Calculated properties

We ran DFT-LDA on SrAuZn<sub>3</sub> [Fmm2] and found that its mean atomic volume is 19 Å3/atom.
When Li<sub>2</sub>HgSnSeTe<sub>3</sub> [Cm] (under uniaxial strain of +0.8% in the [010] direction) is calculated with PET-OMat-S (machine-learned potential), the mean atomic volume is 32 Å3/atom.
When alpha-anhydrous beryllium sulfate (at 3 gigapascals) is calculated with PET-MAD-S 1.6 (machine-learned potential), the mean atomic volume is 11 Å3/atom. In experiments on BeSO4 (I-4) at ambient pressure, the volume is 11.59 Å³/atom (diffraction).
When CaZn2Ga3 [P6/mmm] is calculated with TM, the mean atomic volume is 18 Å3/atom.
We ran r2SCAN0 on Li<sub>2</sub>InAlSe<sub>2</sub>S<sub>2</sub> [C2] and found that its mean atomic volume is 22 Å3/atom.
When Cs<sub>4</sub>Pt<sub>2</sub>S<sub>2</sub>TeSe [Cm] (at 4 gigapascals) is calculated with PET-OMAD-S (machine-learned potential), the mean atomic volume is 28 Å3/atom.
We ran HSE on YInCu [I4mm] and found that its mean atomic volume is 21 Å3/atom.
We ran sX-LDA on Mg<sub>2</sub>CdZnS<sub>4</sub> [R3m] and found that its mean atomic volume is 17 Å3/atom.
We ran GGA-PBEsol on RuPtO<sub>4</sub> [Cmmm] and found that its mean atomic volume is 11 Å3/atom.
When Zr3Ag2AuAl3 [P-62m] is calculated with HSE, the mean atomic volume is 19 Å3/atom.
When LuSeF [P63/mmc] is calculated with PET-MAD-S 1.6 (machine-learned potential), the mean atomic volume is 17 Å3/atom.
We ran HSE on Rb<sub>4</sub>I<sub>3</sub>BrF<sub>4</sub> [Amm2] and found that its mean atomic volume is 31 Å3/atom.
We ran PET-MAD-S 1.6 (machine-learned potential) on LiHSe [Ama2] and found that its mean atomic volume is 18 Å3/atom.
When B2 potassium hydride ((001) biaxial strain, ε = -2.4%) is calculated with GGA-PBEsol, the mean atomic volume is 18 Å3/atom. Experiment gives unstrained KH (Fm-3m) a volume of 23.15 Å³/atom (diffraction).
We ran r2SCAN+D3(BJ) on beryllium monosulfide [P-3m1] and found that its mean atomic volume is 16 Å3/atom.
We ran AM05 on SrN<sub>6</sub> [Fddd] and found that its mean atomic volume is 15 Å3/atom.
When BaTl<sub>2</sub>Te<sub>4</sub> [P4/nbm] is calculated with GGA-PBEsol, the mean atomic volume is 37 Å3/atom.
When Pb<sub>3</sub>SnS<sub>4</sub> [R-3m] is calculated with GGA-PBEsol, the mean atomic volume is 25 Å3/atom.
We ran r2SCAN+SOC on MgLaZn<sub>2</sub>In [F222] and found that its mean atomic volume is 22 Å3/atom.
We ran rVV10 on PtAl6Si2 [P-62m] and found that its mean atomic volume is 17 Å3/atom.
When Gd3Ag2Al [P4/mmm] is calculated with HSE, the mean atomic volume is 25 Å3/atom.
When La2Rh3Ge [R-3m] (-3% biaxial strain in the (0001) plane) is calculated with r²SCAN, the mean atomic volume is 18 Å3/atom.
When AlHfIr<sub>2</sub> [Fm-3m] is calculated with SOGGA11, the mean atomic volume is 16 Å3/atom.
We ran SevenNet-0 (machine-learned potential) on LaAg<sub>2</sub>GeSi [I4mm] and found that its mean atomic volume is 21 Å3/atom.